DFT results

| formula | space group | case | measured | method | remark | result |
|---|---|---|---|---|---|---|
| LaYSc2O6 (lanthanum yttrium scandium oxide) | Cm | under biaxial strain of +1% in the (001) plane | - | vdW-DF-cx | - | calculated bandgap 3.32 eV |
| ordered Sc0.5Al0.5N | P4/mmm | -1% uniaxial deformation along [100] | - | PET-OMat-S (machine-learned potential) | - | strain energy per atom 1.402 meV per atom; applied uniaxial stress (σ > 0 for tension) -4.350 GPa |
| Pb2TiVS6 | Pmm2 | +1.6% biaxial strain in the (001) plane | - | DFT-PBEsol | - | density of states at the Fermi level 0.285 states/eV per atom; DOS spin polarization near EF 83.29 %; maximum site-projected spin moment 0.954 μ_B |
| SbB2N3 | P6_3/mcm | - | - | r2SCAN+rVV10 | - | hole effective mass (harmonic mean over directions) 1.304 m_0 |
| SbI3 | P6_3 | -1.2% uniaxial deformation along [11-20] | unstrained SbI3 (R-3): band gap 2.1 eV (single crystal, 295 K, optical absorption) | rev-vdW-DF2 | - | calculated bandgap 1.22 eV |
| TiAl | R-3m | - | - | DFT-PBE | - | average volume per atom 16.8 Å^3/atom |
| Cu6InSn intermetallic | P4/mmm | - | - | DFT-PBE | - | DOS near EF (about ±0.2 eV) 0.304 states/eV per atom |
| TiTa6 | R-3 | +2.25% biaxial strain in the (0001) plane | - | EAM (force field) | - | strain energy per atom 16.48 meV per atom; average in-plane stress (tensile positive) 6.367 GPa |
| CsRbSnF6 (cesium rubidium tin fluoride) | P-3m1 | P-3m1 ordered phase, 100% dissimilar pairs | - | SevenNet-l3i5+D3(BJ) (machine-learned potential) | - | average volume per atom 18.6 Å^3/atom |
| ordered ZnSe0.8Te0.2 | Imm2 | - | - | optB88-vdW | - | wavenumber of the lowest-lying optical phonon at the Brillouin zone centre (negative if imaginary) 38.80 cm-1 |
| YAgSTe | Pmm2 | - | - | DFT-PBEsol | doubtful: the gap is so narrow that the bands may be inverted | effective mass of electrons 0.42 m_0 |
| rutile ZnF2 | P42/mnm | - | - | DFT-PBE | doubtful | mean nearest-neighbour distance 2.062 Å |
| spinel CdIn2O4 | - | under biaxial strain of +2.25% in the (110) plane | - | PBE0 | - | calculated minimum direct band gap 2.924 eV |
| Ta2Nb2V3N7 (tantalum niobium vanadium nitride) | C2/m | under biaxial strain of -1.2% in the (001) plane | - | PET-OMAD-S (machine-learned potential) | - | strain energy per atom 2.982 meV per atom; average in-plane stress (tensile positive) -3.965 GPa |
| Ge2SiN4 | Cc | +1.2% [100]/[010] shear strain | - | DFT-PBE | - | effective mass of electrons 0.29 m_0 |
| CdFeSeTe | Pmmm | fixed CdFeSTe cell | - | DFT-PBEsol | - | mean nearest-neighbour distance 2.693 Å; avg. NN distance at the Se site (6 neighbors) 2.736 Å |